Computed values

compound  symmetry  measured  functional  result
LuBiO3  Pnma  -  hybrid DFT (HSE06)  theoretical bandgap 3.17 eV
NiPtAl3  P-3m1  -  DFT (r2SCAN)  E_form -0.79 eV atom⁻¹
TlAlF₄ (thallium tetrafluoroaluminate)  P2/c  TlAlF4 (phase not stated): density = 6.1 g/cm³  DFT (r2SCAN)  ρ 5.17 g cm⁻³; decomposition energy ΔEd (compound minus competing phases) 69 meV atom⁻¹; cohesive energy 4.73 eV atom⁻¹
Fe₂VF₆  C2/m  -  r2SCAN+U  decomposition energy ΔEd (compound minus competing phases) 44 meV atom⁻¹
Zr3PdPt2Sn3  P3m1  -  DFT (r2SCAN)  E_form -1.06 eV atom⁻¹
Ag₂FeCl₄  I4̄2m  -  r2SCAN+U  V/N 28.1 A^3/atom
Rb₂CuInCl₆  Fm3̄m  -  DD-r2SCANH with spin-orbit coupling  theoretical bandgap 1.77 eV
Na₄CoO₄  P1̄  -  DFT-PBE  E_form -1.31 eV atom⁻¹
Ba3CdGa2Si3  P-62m  -  DFT (r2SCAN)  largest atomic magnetic moment 0.04 Bohr magnetons; magnetisation μ0M 0.02 T; magnitude of the spin polarization at the Fermi level 15 %; energy gain of the FM state over the most stable alternative spin configuration 11.3 meV per magnetic atom
HgCl (dimercury dichloride)  I4/mmm  formation enthalpy = -265.2 kJ/mol for Hg2Cl2 (compiled standard thermodynamic table)  rev-vdW-DF2  E_form -0.64 eV atom⁻¹
MoNi3B4  P63/m  -  DFT-PBE  total magnetic moment per atom 0.00 Bohr magnetons per atom
TiRuP₂  P6₃/mmc  -  the learned potential PET-MAD, at its own relaxed structure and not DFT's  mean atomic volume of the MLFF-optimized structure 14.58 A^3/atom; E_f (MLIP energies, MLIP-relaxed geometries) -0.770 eV atom⁻¹; energy relative to competing phases from a machine-learning potential at its own optimized geometries 243 meV atom⁻¹